DFT results

| formula | space group | system | method | remark | result | experiment |
|---|---|---|---|---|---|---|
| anatase TiO2 | I41/amd | +1.6% uniaxial strain along [001] | PBEsol | doubtful: two programs disagree under PBEsol | lattice thermal conductivity across the c axis at 300 K 10.56 W/(m K) | TiO2 (I41/amd): thermal conductivity 13.9 W/(m K) (film, 345 nm, in the basal plane, 295 K, beam-offset time-domain thermoreflectance) |
| tetragonal Ag2 B1 In1 Se4 | I$\bar{4}$ | - | r2SCAN | doubtful | lattice thermal conductivity across the c axis at 300 K 0.667 W/(m K) | - |
| Cd5HgS6 | P31m | - | r2SCAN | doubtful | lattice thermal conductivity across the c axis at 300 K 3.216 W/(m K); mean lattice thermal conductivity at 300 K with a single isotope of each element 3.482 W/(m K) | - |
| Ga2Te5 | I4/m | - | PBEsol | doubtful: two programs disagree under PBEsol | lattice thermal conductivity across the c axis at 300 K 2.135 W/(m K) | - |
| tetragonal ordered Hg$_{0.4}$Zn$_{0.6}$S$_{0.8}$Se$_{0.2}$ | I$\bar{4}$m2 | - | PBEsol | - | lattice thermal conductivity across the c axis at 300 K 1.454 W/(m K) | - |
| hexagonal Cd3 S2 Se1 | P6$_3$mc | - | PBEsol | doubtful | lattice thermal conductivity across the c axis at 300 K 8.271 W/(m K) | - |
| sphalerite ZnSe | - | uniaxial [111] strain of +3% | r2SCAN | doubtful: two programs disagree under PBEsol | lattice thermal conductivity across the c axis at 300 K 15.67 W/(m K) | unstrained ZnSe (cubic, F-43m): thermal conductivity 18 W/(m K) (single crystal) |
| trigonal Cd2 Hg3 Te6 Zn1 | P3m1 | - | r2SCAN | doubtful | lattice thermal conductivity across the c axis at 300 K 1.233 W/(m K) | - |
| Ge7Si9 | P3m1 | - | r2SCAN | doubtful | lattice thermal conductivity across the c axis at 300 K 79.16 W/(m K) | - |
| Zn2SO | P-4m2 | - | PBEsol | - | lattice thermal conductivity across the c axis at 300 K 18.82 W/(m K); lattice thermal conductivity along the c axis at 300 K 14.07 W/(m K); mean lattice thermal conductivity at 300 K with a single isotope of each element 17.95 W/(m K) | - |
| tetragonal Ge1 O4 Ti1 | I$\bar{4}$m2 | superlattice with 1/1 periodicity | PBEsol | - | lattice thermal conductivity across the c axis at 300 K 22.57 W/(m K) | - |
| wurtzite ZnO | P6$_3$mc | - | PBEsol | doubtful: two programs disagree under PBEsol | lattice thermal conductivity across the c axis at 300 K 46.88 W/(m K) | thermal conductivity 60 W/(m K) (wurtzite, in the basal plane) |